Calculated properties

With r²SCAN, we obtain for tetragonal NiCo2Ti in No. 119 (remark: doubtful) an a-axis length of 3.642 Å, a lattice constant c of 7.051 Å, a mass per unit volume of 7.970 g/cm^3 and an average distance from each atom to its closest neighbor of 2.534 Å.
Calculations on hexagonal VMo3S8 in No. 187 ((0001) in-plane biaxial strain of +0.75%) with rev-vdW-DF2 yield a density of states within about 0.4 eV of the Fermi energy of 0.173 states/eV per atom, a spin polarisation in the vicinity of the Fermi level of -17.42 %, a highest spin magnetic moment among all atomic sites of 0.668 μ_B, an energy difference ΔE with respect to the unstrained lattice of 1.487 meV per atom and an average in-plane stress (tensile positive) of 1.912 GPa.
As measured, Lu2Si2O7 (C2/m) at ambient pressure has an optical gap of 7.15 eV (10 K, exciton peak in synchrotron VUV luminescence excitation). With Hartree-Fock, we obtain for C-type Lu2Si2O7 (at 1.5 GPa) a theoretical minimum direct energy gap of 15.05 eV.
Calculations on tetragonal Pd3CoTi8 in No. 123 with r²SCAN yield a density of states within about 0.4 eV of the Fermi energy of 0.683 states/eV per atom, a spin polarisation in the vicinity of the Fermi level of 2.55 % and a highest spin magnetic moment among all atomic sites of 1.190 μ_B.
With PBEsol, we obtain for rhombohedral VHfW2N4 in No. 160 a net magnetic moment μ of 0.07 μ_B/atom.
Calculations on rhombohedral Al2In3P5 in No. 160 with r²SCAN yield an a-axis length of 4.049 Å, a lattice constant c of 49.74 Å, a mass per unit volume of 3.902 g/cm^3, an average distance from each atom to its closest neighbor of 2.448 Å, a shortest P nearest-neighbour distance of 2.355 Å and a first-shell P bond distance (max.) of 2.563 Å.
Calculations on MgCN2 in R-3m (-0.5% biaxial strain in the (11-20) plane) with M06-SX yield a theoretical minimum direct energy gap of 6.104 eV.
Calculations on tetragonal Ni4PdCo2Pt in No. 115 with optPBE-vdW (remark: doubtful: it includes the strain energy of another functional's geometry) yield a formation energy per atom of 0.01 eV/atom.
Calculations on tetragonal Pt4Ba2GeSb3 in No. 115 with LAK (remark: doubtful: it includes the strain energy of another functional's geometry) yield a formation energy per atom of -0.83 eV/atom.
Calculations on tetragonal InCuMg5 in No. 123 with HSE06 yield a formation energy per atom of -0.08 eV/atom.
Calculations on CsMg4PAs2 in P4/mmm with AM05 yield a mean atomic volume of 26.4 Å³ per atom.
With PBEsol, we obtain for inverse spinel Ga2NiO4 in No. 74 an a-axis length of 5.775 Å, a length of lattice vector b of 5.915 Å, a lattice constant c of 8.250 Å, a mass per unit volume of 6.179 g/cm^3 and an average distance from each atom to its closest neighbor of 1.912 Å.
Calculations on monoclinic FeY2C2 in No. 12 with MS-PBEl (remark: doubtful: the cells may be in different spin or electronic states, so their differences needn't come from the stated change) yield a density of states within about 0.2 eV of the Fermi energy of 0.530 states/eV per atom, a spin polarisation in the vicinity of the Fermi level of 15.67 % and a highest spin magnetic moment among all atomic sites of 0.900 μ_B.
Calculations on Zr4N3 in R3m (-0.8% biaxial strain in the (0001) plane) with r²SCAN yield an energy difference ΔE with respect to the unstrained lattice of 2.281 meV per atom and an average in-plane stress (tensile positive) of -3.375 GPa.
With PBEsol, we obtain for Pb2ZnSnSe2S2 in Pm a mean atomic volume of 24.8 Å³ per atom.
With HSE06, we obtain for V11Co in Immm (+2.4% uniaxial strain along [001]) a density of states within about 0.4 eV of the Fermi energy of 0.913 states/eV per atom, an energy difference ΔE with respect to the unstrained lattice of 3.107 meV per atom and a uniaxial stress (tension positive) of 3.248 GPa.